Compound  Symmetry  Functional  Remark  Result  expt.
Mg3Ni4O8  P1  r²SCAN+U  the magnetic order is undecided  largest site-resolved magnetic moment 1.66 μB; magnetic polarization J 0.05 T; energy of the lowest non-ferromagnetic order relative to the ferromagnetic state -60 meV per magnetic atom  -
AlCo3FeSi  P3m1  DFT (r2SCAN)  -  largest site-resolved magnetic moment 2.98 μB; magnetic polarization J 1.06 T; absolute value of the spin polarization at EF 100 %; energy of the lowest non-ferromagnetic order relative to the ferromagnetic state 84 meV per magnetic atom  -
ilmenite-type manganese metastannate  -  r²SCAN+U  -  largest site-resolved magnetic moment 4.21 μB; magnetic polarization J 0.00 T; energy of the lowest non-ferromagnetic order relative to the ferromagnetic state -13 meV per magnetic atom  -
Co4Cu3CaO12  Im-3  DFT (r2SCAN)  the magnetic order is undecided  largest site-resolved magnetic moment 0.16 μB; magnetic polarization J 0.07 T; absolute value of the spin polarization at EF 97 %  -
NaMoO2  P63mc  r²SCAN+U  -  largest site-resolved magnetic moment 1.75 μB; magnetic polarization J 0.00 T; energy of the lowest non-ferromagnetic order relative to the ferromagnetic state -159 meV per magnetic atom  -
Zn3NiO4  Cmc21  r²SCAN+U  -  largest site-resolved magnetic moment 1.66 μB; magnetic polarization J 0.00 T; energy of the lowest non-ferromagnetic order relative to the ferromagnetic state -2 meV per magnetic atom  -
MoIrO4  Cmmm  r²SCAN+U  -  largest site-resolved magnetic moment 1.09 μB; magnetic polarization J 0.19 T; absolute value of the spin polarization at EF 39 %; energy of the lowest non-ferromagnetic order relative to the ferromagnetic state 21 meV per magnetic atom  -
CoBe3S4  Pmn2_1  DFT (r2SCAN)  -  largest site-resolved magnetic moment 2.34 μB; magnetic polarization J 0.00 T; energy of the lowest non-ferromagnetic order relative to the ferromagnetic state -14 meV per magnetic atom  -
SnMn2O6  P-31m  r²SCAN+U  -  largest site-resolved magnetic moment 2.57 μB; magnetic polarization J 0.77 T; energy of the lowest non-ferromagnetic order relative to the ferromagnetic state 2 meV per magnetic atom  -
Ti2MnNi5O12  P1  r²SCANh  the magnetic order is undecided  largest site-resolved magnetic moment 2.52 μB; magnetic polarization J 0.00 T; energy of the lowest non-ferromagnetic order relative to the ferromagnetic state -30 meV per magnetic atom  -
La2CuAlO6  R-3  r²SCAN+U  -  largest site-resolved magnetic moment 1.02 μB; magnetic polarization J 0.00 T; energy of the lowest non-ferromagnetic order relative to the ferromagnetic state -14 meV per magnetic atom  -
VCuF4  P2_1/c  DFT (r2SCAN)  -  largest site-resolved magnetic moment 1.77 μB; magnetic polarization J 0.34 T; energy of the lowest non-ferromagnetic order relative to the ferromagnetic state 30 meV per magnetic atom  -
inverse Heusler AlCoFe2  -  DFT (r2SCAN)  -  largest site-resolved magnetic moment 2.76 μB; magnetic polarization J 1.54 T; absolute value of the spin polarization at EF 56 %; energy of the lowest non-ferromagnetic order relative to the ferromagnetic state 100 meV per magnetic atom  -
NiCoFeSi2P4  P-1  DFT (r2SCAN)  the magnetic order is undecided  largest site-resolved magnetic moment 0.22 μB; magnetic polarization J 0.00 T; absolute value of the spin polarization at EF 0.00 %; energy of the lowest non-ferromagnetic order relative to the ferromagnetic state -1.2 meV per magnetic atom  -
Cr12Ni8TlCs7O48  R3  r²SCAN+U  the magnetic order is undecided  largest site-resolved magnetic moment 1.70 μB; magnetic polarization J 0.00 T; energy of the lowest non-ferromagnetic order relative to the ferromagnetic state -1 meV per magnetic atom  -
Ru5Ta7  P-3m1  DFT (r2SCAN)  the magnetic order is undecided  largest site-resolved magnetic moment 0.37 μB; magnetic polarization J 0.05 T; absolute value of the spin polarization at EF 40 %; energy of the lowest non-ferromagnetic order relative to the ferromagnetic state 2 meV per magnetic atom  -
V2CaO4  P-1  r²SCAN+U  -  largest site-resolved magnetic moment 1.45 μB; magnetic polarization J 0.00 T  V2CaO4 (antiferromagnetic low-temperature phase, P21/c): ordered moment 1.06 μB (for V, neutron powder diffraction)
half-Heusler NiMnAs  -  DFT (r2SCAN)  -  largest site-resolved magnetic moment 3.74 μB; magnetic polarization J 1.06 T; absolute value of the spin polarization at EF 81 %; energy of the lowest non-ferromagnetic order relative to the ferromagnetic state 189 meV per magnetic atom  -
manganese sulfide (MnS)  P6_3/mmc  r²SCAN+U  -  largest site-resolved magnetic moment 4.40 μB; magnetic polarization J 0.00 T; energy of the lowest non-ferromagnetic order relative to the ferromagnetic state -127 meV per magnetic atom  MnS (Fm-3m): ordered moment 4.54 μB (powder, for Mn, 4.2 K, neutron diffraction)
Ca3Co4Ge4  I-43m  DFT (r2SCAN)  -  largest site-resolved magnetic moment 1.04 μB; magnetic polarization J 0.00 T; absolute value of the spin polarization at EF 0.00 %; energy of the lowest non-ferromagnetic order relative to the ferromagnetic state -29 meV per magnetic atom  -
TiZrSc  P-6m2  r²SCAN+rVV10  the magnetic order is undecided  largest site-resolved magnetic moment 0.42 μB; magnetic polarization J 0.00 T; absolute value of the spin polarization at EF 0.00 %; energy of the lowest non-ferromagnetic order relative to the ferromagnetic state -1 meV per magnetic atom  -
Ti3N2  P-3m1  DFT (r2SCAN)  the magnetic order is undecided  largest site-resolved magnetic moment 0.17 μB; magnetic polarization J 0.12 T; absolute value of the spin polarization at EF 2 %  -
Fe2GaAl2Te2  P-3m1  DFT (r2SCAN)  the magnetic order is undecided  largest site-resolved magnetic moment 2.30 μB; magnetic polarization J 0.00 T; absolute value of the spin polarization at EF 0.00 %; energy of the lowest non-ferromagnetic order relative to the ferromagnetic state -1 meV per magnetic atom  -
AlCuMnLi  F-43m  DFT (r2SCAN)  -  largest site-resolved magnetic moment 3.91 μB; magnetic polarization J 0.88 T; absolute value of the spin polarization at EF 97 %; energy of the lowest non-ferromagnetic order relative to the ferromagnetic state 138 meV per magnetic atom  -
IrMnMg2O6  R3  DFT (r2SCAN)  -  largest site-resolved magnetic moment 2.68 μB; magnetic polarization J 0.23 T; absolute value of the spin polarization at EF 100 %; energy of the lowest non-ferromagnetic order relative to the ferromagnetic state -39 meV per magnetic atom  -
Co12SrB6  R-3m  DFT (r2SCAN)  -  largest site-resolved magnetic moment 1.37 μB; magnetic polarization J 0.63 T; absolute value of the spin polarization at EF 13 %; energy of the lowest non-ferromagnetic order relative to the ferromagnetic state 5 meV per magnetic atom  -
AgCuMgAlSe4  I-4  r²SCAN+rVV10  the magnetic order is undecided  largest site-resolved magnetic moment 0.22 μB; magnetic polarization J 0.05 T; absolute value of the spin polarization at EF 32 %; energy of the lowest non-ferromagnetic order relative to the ferromagnetic state 1 meV per magnetic atom  -
CuGdO2  R-3m  r²SCAN+U  -  largest site-resolved magnetic moment 6.86 μB; magnetic polarization J 0.00 T; energy of the lowest non-ferromagnetic order relative to the ferromagnetic state -4 meV per magnetic atom  -
MoNi4O5  I4/m  r²SCAN+U  -  largest site-resolved magnetic moment 1.77 μB; magnetic polarization J 0.00 T; absolute value of the spin polarization at EF 0.00 %; energy of the lowest non-ferromagnetic order relative to the ferromagnetic state -8 meV per magnetic atom  -
In2Ni3Se  P-6m2  r²SCAN+rVV10  the magnetic order is undecided  largest site-resolved magnetic moment 0.05 μB; magnetic polarization J 0.02 T; absolute value of the spin polarization at EF 17 %; energy of the lowest non-ferromagnetic order relative to the ferromagnetic state 0.0 meV per magnetic atom  -
InTi3  Pm-3n  DFT (r2SCAN)  the magnetic order is undecided  largest site-resolved magnetic moment 0.63 μB; magnetic polarization J 0.00 T; absolute value of the spin polarization at EF 0.00 %; energy of the lowest non-ferromagnetic order relative to the ferromagnetic state -4 meV per magnetic atom  -
Be3Ti2Ge  P6_3/mmc  DFT (r2SCAN)  the magnetic order is undecided  largest site-resolved magnetic moment 0.65 μB; magnetic polarization J 0.28 T; absolute value of the spin polarization at EF 45 %; energy of the lowest non-ferromagnetic order relative to the ferromagnetic state 4 meV per magnetic atom  -